Calculated properties

We ran r2SCAN+rVV10 on Y5CuTe4 (I4/m) (remark: without scattering by electrons; metallic, and in good metals electrons carry most of the heat; the lattice part leaves out scattering by electrons, so may be too high) and found that its lattice thermal conductivity along the a axis at 300 K from the Boltzmann transport equation with r2SCAN is 6.40 W m⁻¹ K⁻¹, its BTE-calculated b-direction phonon thermal conductivity κ_ph at 300 K in r2SCAN is 6.40 W m⁻¹ K⁻¹, its c-axis κ_lat at 300 K from first-principles Boltzmann transport (r²SCAN) is 11.07 W m⁻¹ K⁻¹, its lattice contribution to the thermal conductivity at 300 K (directional average, single isotope per element, r2SCAN + BTE) is 8.09 W m⁻¹ K⁻¹ and its max. principal κ_L (300 K, BTE, r2SCAN) is 11.07 W m⁻¹ K⁻¹.
We ran DFT-r2SCAN on RuSi₂ (Cmce, No. 64) and found that its lattice thermal conductivity along the a axis at 300 K from the Boltzmann transport equation with r2SCAN is 21.38 W m⁻¹ K⁻¹, its BTE-calculated b-direction phonon thermal conductivity κ_ph at 300 K in r2SCAN is 19.62 W m⁻¹ K⁻¹, its c-axis κ_lat at 300 K from first-principles Boltzmann transport (r²SCAN) is 18.79 W m⁻¹ K⁻¹, its mean free path above which phonons carry half of the heat at 300 K (Boltzmann transport, r²SCAN) is 65.1 nm, its lattice contribution to the thermal conductivity at 300 K (directional average, single isotope per element, r2SCAN + BTE) is 21.02 W m⁻¹ K⁻¹ and its r2SCAN four-phonon scattering fraction for heat-carrying modes at 300 K is 1.69 %.
When Ba₂BiInSe₅ (Cmc2₁, No. 36) is calculated with r2SCAN+rVV10, the lattice thermal conductivity along the a axis at 300 K from the Boltzmann transport equation with r2SCAN is 2.14 W m⁻¹ K⁻¹, the BTE-calculated b-direction phonon thermal conductivity κ_ph at 300 K in r2SCAN is 0.72 W m⁻¹ K⁻¹, the c-axis κ_lat at 300 K from first-principles Boltzmann transport (r²SCAN) is 0.86 W m⁻¹ K⁻¹, the mean free path above which phonons carry half of the heat at 300 K (Boltzmann transport, r²SCAN) is 18.7 nm, the lattice contribution to the thermal conductivity at 300 K (directional average, single isotope per element, r2SCAN + BTE) is 1.25 W m⁻¹ K⁻¹ and the r2SCAN BTE 4ph share of heat-carrying phonon scattering at T = 300 K is 8.4 %.
When ZnSnSbP (Cc, No. 9) is calculated with r2SCAN+rVV10, the lattice thermal conductivity along the a axis at 300 K from the Boltzmann transport equation with r2SCAN is 13.44 W m⁻¹ K⁻¹, the BTE-calculated b-direction phonon thermal conductivity κ_ph at 300 K in r2SCAN is 13.20 W m⁻¹ K⁻¹, the c-axis κ_lat at 300 K from first-principles Boltzmann transport (r²SCAN) is 13.46 W m⁻¹ K⁻¹, the mean free path above which phonons carry half of the heat at 300 K (Boltzmann transport, r²SCAN) is 182.6 nm, the lattice contribution to the thermal conductivity at 300 K (directional average, single isotope per element, r2SCAN + BTE) is 14.11 W m⁻¹ K⁻¹ and the r2SCAN BTE 4ph share of heat-carrying phonon scattering at T = 300 K is 13.0 %.
When Li₂MnV(PO₄)₂ (P2₁/m, No. 11) is calculated with DFT-r2SCAN (remark: without scattering by spins), the lattice thermal conductivity along the a axis at 300 K from the Boltzmann transport equation with r2SCAN is 2.74 W m⁻¹ K⁻¹, the BTE-calculated b-direction phonon thermal conductivity κ_ph at 300 K in r2SCAN is 3.14 W m⁻¹ K⁻¹, the c-axis κ_lat at 300 K from first-principles Boltzmann transport (r²SCAN) is 2.50 W m⁻¹ K⁻¹, the lattice contribution to the thermal conductivity at 300 K (directional average, single isotope per element, r2SCAN + BTE) is 2.80 W m⁻¹ K⁻¹ and the max. principal κ_L (300 K, BTE, r2SCAN) is 3.14 W m⁻¹ K⁻¹.
When SbO(AsO₄) (P2₁2₁2₁, No. 19) is calculated with DFT-r2SCAN, the lattice thermal conductivity along the a axis at 300 K from the Boltzmann transport equation with r2SCAN is 9.26 W m⁻¹ K⁻¹, the BTE-calculated b-direction phonon thermal conductivity κ_ph at 300 K in r2SCAN is 3.82 W m⁻¹ K⁻¹, the c-axis κ_lat at 300 K from first-principles Boltzmann transport (r²SCAN) is 5.11 W m⁻¹ K⁻¹, the mean free path above which phonons carry half of the heat at 300 K (Boltzmann transport, r²SCAN) is 55.6 nm, the lattice contribution to the thermal conductivity at 300 K (directional average, single isotope per element, r2SCAN + BTE) is 6.09 W m⁻¹ K⁻¹ and the r2SCAN BTE 4ph share of heat-carrying phonon scattering at T = 300 K is 11.0 %.
When CdZn₃S₄ (P4̄3m, No. 215) is calculated with r2SCAN+rVV10, the lattice thermal conductivity along the a axis at 300 K from the Boltzmann transport equation with r2SCAN is 14.66 W m⁻¹ K⁻¹, the BTE-calculated b-direction phonon thermal conductivity κ_ph at 300 K in r2SCAN is 14.66 W m⁻¹ K⁻¹, the c-axis κ_lat at 300 K from first-principles Boltzmann transport (r²SCAN) is 14.66 W m⁻¹ K⁻¹, the mean free path above which phonons carry half of the heat at 300 K (Boltzmann transport, r²SCAN) is 202.1 nm, the lattice contribution to the thermal conductivity at 300 K (directional average, single isotope per element, r2SCAN + BTE) is 15.47 W m⁻¹ K⁻¹ and the r2SCAN BTE 4ph share of heat-carrying phonon scattering at T = 300 K is 20.8 %.
Experiment gives GdVO4 (I41/amd) a thermal conductivity of 8.5 W/(m K) (in the basal plane, 295 K, quasi-one-dimensional flash method) and a thermal conductivity of 10.5 W/(m K) (along c, 295 K, quasi-one-dimensional flash method). When GdVO₄ (I4₁/a, No. 88) is calculated with DFT-r2SCAN (remark: without scattering by spins), the lattice thermal conductivity along the a axis at 300 K from the Boltzmann transport equation with r2SCAN is 6.73 W m⁻¹ K⁻¹, the BTE-calculated b-direction phonon thermal conductivity κ_ph at 300 K in r2SCAN is 6.73 W m⁻¹ K⁻¹, the c-axis κ_lat at 300 K from first-principles Boltzmann transport (r²SCAN) is 5.65 W m⁻¹ K⁻¹, the lattice contribution to the thermal conductivity at 300 K (directional average, single isotope per element, r2SCAN + BTE) is 6.40 W m⁻¹ K⁻¹ and the max. principal κ_L (300 K, BTE, r2SCAN) is 6.73 W m⁻¹ K⁻¹.
When BiScS₃ (R3c, No. 161) is calculated with r2SCAN+rVV10, the lattice thermal conductivity along the a axis at 300 K from the Boltzmann transport equation with r2SCAN is 2.40 W m⁻¹ K⁻¹, the BTE-calculated b-direction phonon thermal conductivity κ_ph at 300 K in r2SCAN is 2.40 W m⁻¹ K⁻¹, the c-axis κ_lat at 300 K from first-principles Boltzmann transport (r²SCAN) is 2.98 W m⁻¹ K⁻¹, the mean free path above which phonons carry half of the heat at 300 K (Boltzmann transport, r²SCAN) is 59.5 nm, the lattice contribution to the thermal conductivity at 300 K (directional average, single isotope per element, r2SCAN + BTE) is 2.59 W m⁻¹ K⁻¹ and the r2SCAN BTE 4ph share of heat-carrying phonon scattering at T = 300 K is 8.7 %.
When Hg₂CdZnS₄ (I4̄2m, No. 121) is calculated with DFT-r2SCAN, the lattice thermal conductivity along the a axis at 300 K from the Boltzmann transport equation with r2SCAN is 1.43 W m⁻¹ K⁻¹, the BTE-calculated b-direction phonon thermal conductivity κ_ph at 300 K in r2SCAN is 1.43 W m⁻¹ K⁻¹, the c-axis κ_lat at 300 K from first-principles Boltzmann transport (r²SCAN) is 0.75 W m⁻¹ K⁻¹, the mean free path above which phonons carry half of the heat at 300 K (Boltzmann transport, r²SCAN) is 8.5 nm, the lattice contribution to the thermal conductivity at 300 K (directional average, single isotope per element, r2SCAN + BTE) is 1.22 W m⁻¹ K⁻¹ and the r2SCAN BTE 4ph share of heat-carrying phonon scattering at T = 300 K is 38.6 %.
We ran r2SCAN+rVV10 on La₄Pt₂I₃ (P3̄m1, No. 164) (remark: without scattering by electrons; metallic, and in good metals electrons carry most of the heat; the lattice part leaves out scattering by electrons, so may be too high) and found that its lattice thermal conductivity along the a axis at 300 K from the Boltzmann transport equation with r2SCAN is 2.09 W m⁻¹ K⁻¹, its BTE-calculated b-direction phonon thermal conductivity κ_ph at 300 K in r2SCAN is 2.09 W m⁻¹ K⁻¹, its c-axis κ_lat at 300 K from first-principles Boltzmann transport (r²SCAN) is 0.35 W m⁻¹ K⁻¹, its lattice contribution to the thermal conductivity at 300 K (directional average, single isotope per element, r2SCAN + BTE) is 1.51 W m⁻¹ K⁻¹ and its max. principal κ_L (300 K, BTE, r2SCAN) is 2.09 W m⁻¹ K⁻¹.
When ilmenite CdTiO₃ is calculated with DFT-r2SCAN, the lattice thermal conductivity along the a axis at 300 K from the Boltzmann transport equation with r2SCAN is 6.47 W m⁻¹ K⁻¹, the BTE-calculated b-direction phonon thermal conductivity κ_ph at 300 K in r2SCAN is 6.47 W m⁻¹ K⁻¹, the c-axis κ_lat at 300 K from first-principles Boltzmann transport (r²SCAN) is 5.57 W m⁻¹ K⁻¹, the mean free path above which phonons carry half of the heat at 300 K (Boltzmann transport, r²SCAN) is 57.1 nm, the lattice contribution to the thermal conductivity at 300 K (directional average, single isotope per element, r2SCAN + BTE) is 6.23 W m⁻¹ K⁻¹ and the r2SCAN BTE 4ph share of heat-carrying phonon scattering at T = 300 K is 7.7 %.